Calculated properties

We ran evGW@r²SCAN on wurtzite cadmium(II) selenide and found that its calculated E_gap is 1.7 eV. In experiments on CdSe (P63mc), the band gap is 1.74 eV (α, 298 K).
When Cs2SeI4 (I4/mmm) (-1.5% biaxial strain in the (001) plane) is calculated with DFT (PBEsol) (remark: without LO-TO splitting), the highest-frequency Γ mode without LO–TO splitting is 153 cm^-1.
When GaBP2 (#115) (+1.6% axial strain in the [100] direction) is calculated with HSEsol, the calculated E_gap is 1.1 eV.
We ran DFT (PBEsol) on HfAuNiCu (Pmmm) and found that its E_f is -0.2 eV atom⁻¹.
When CuPN2 (I-42d) is calculated with HSE12s, the calculated E_gap is 3.6 eV.
We ran r²SCAN+D3(BJ) on Ti4CuZn (#123) and found that its calculated E_gap is 0.0 eV.
We ran RPA@r²SCAN on TaWS4 (#187) and found that its E_f is -1.1 eV atom⁻¹.
When K2RbOBr (#123) is calculated with DFT (PBEsol) (remark: doubtful), the frequency of the lowest Γ-point optical mode (negative values denote imaginary frequencies) is 25.01 cm^-1.
When M'-type yttrium orthotantalate is calculated with CHGNet 0.3.0 (machine-learned potential), the average volume per atom is 13 Å³/atom. Experimentally, it has a volume of 12.22 Å³/atom (diffraction).
When Fr2RhF5 (#123) is calculated with r2SCAN meta-GGA, the E_f is -2.4 eV atom⁻¹.
When W3VGeSi7 (P4mm) is calculated with DFT (PBEsol), the average volume per atom is 13 Å³/atom.
When HgMn3STe3 (Amm2) is calculated with MACE-MPA-0 (machine-learned potential) (remark: not the ground state), the average volume per atom is 31 Å³/atom.
We ran DFT-LDA on Hf3NbCN3 (#38) and found that its average DOS within approximately ±0.2 eV of the Fermi level is 0.314 states/eV per atom.
When CoRuAu2 (#119) is calculated with HSE06 hybrid DFT, the calculated E_gap is 0.0 eV.
When BaBeSiO4 (#8) is calculated with HSE06 hybrid DFT, the lattice constant a is 8.808 Å, the unit-cell edge length b is 5.236 Å, the c lattice constant is 5.032 Å, the density is 4.141 g cm⁻³, the mean NN distance is 1.769 Å and the conventional-cell β is 124.5 °.
When Ga3Al3B2As8 (R3m) is calculated with DFT (PBEsol), the Hill-averaged shear modulus G_H is 46.46 GPa, the aggregate Young's modulus Y (VRH) is 116.6 GPa, the elastic stiffness coefficient c11 is 141.6 GPa, the elastic stiffness coefficient c12 is 45.81 GPa, the elastic stiffness coefficient c13 is 40.77 GPa and the elastic stiffness coefficient c33 is 176.8 GPa.